[PBEsol] TiBi2ScO6 (R3): incompressibility = 127 GPa
[PBEsol] TiAu4 (Pnma, No. 62), ε_biax = +1.5% in the (001) plane: D(E) averaged from about 0.4 eV below to about 0.4 eV above E_F = 0.444 states/eV per atom, mean in-plane normal stress in the tension-positive convention = 4.018 GPa
[MS0] Ga5Al2P4Sb3 (R3m) (remark: doubtful: it includes the strain energy of another functional's geometry): E_form = -0.3 eV atom⁻¹
[HSE06] Sc8ZrN6 (R-3, No. 148), under 4.5 GPa: calculated bandgap = 0.0 eV
[r2SCAN] Pb4Fe3O8I (P4/mmm, No. 123), under 3 GPa: lattice parameter along the a axis = 3.914 Å, unit-cell edge length c = 15.90 Å, density ρ = 8.528 g/cm3, mean NN distance = 2.185 Å, average of the 22 shortest interatomic distances from the I site = 3.829 Å
[LDA] FeMgIn3 (Pm-3m, No. 221) (remark: not the ground state; doubtful): D(E) averaged from about 0.2 eV below to about 0.2 eV above E_F = 0.619 states/eV per atom
[LDA] Fe6AlGaSi4 (P6/mmm, No. 191) (remark: doubtful: it includes the strain energy of another functional's geometry): E_form = -0.3 eV atom⁻¹
[r2SCAN] Ag2ZnSnS3Te (Cm, No. 8), ordering with Cm symmetry, 67% of pairs unlike: volume = 25 Å³/atom
[PBEsol] Cs3K2AgSb2 (R-3m, No. 166), ε_biax = -2.4% in the (10-10) plane: strain energy per atom = 5.409 meV/atom, mean in-plane normal stress in the tension-positive convention = -0.920 GPa
[optPBE-vdW] ordered Mg0.25Cd0.75S (P21/m, No. 11): volume = 20 Å³/atom
[MACE-MPA-0 (machine-learned potential)] Pb3GeTeSSe2 (C2/m, No. 12): incompressibility = 44 GPa
[PBEsol] La3Tl (Pm-3m, No. 221): volume = 31 Å³/atom; vs measured: volume 33.75 Å³/atom (diffraction)
[r2SCAN] Rh4BiP3S4 (P1, No. 1), ordering with P1 symmetry, 42% of pairs unlike: volume = 16 Å³/atom
[HSE06] Ba4Zn2PNAs2 (Pm, No. 6), -1.5% biaxial strain in (001), no Poisson relaxation: calculated bandgap = 1.1 eV
[r2SCAN+SOC] LiEuBi (P63/mmc, No. 194), constrained to the LiBaBi lattice (remark: doubtful): D(E) averaged from about 0.2 eV below to about 0.2 eV above E_F = 0.737 states/eV per atom
[r2SCAN] BaYSe2H (P4/mmm, No. 123): directional harmonic mean hole mass ⟨1/m_h*⟩⁻¹ = 0.467 m_e, arithmetic mean of the Voigt and Reuss shear moduli = 31.06 GPa, Hill Young's modulus E_H = 77.57 GPa, C11 = 130.8 GPa, C12 = 30.90 GPa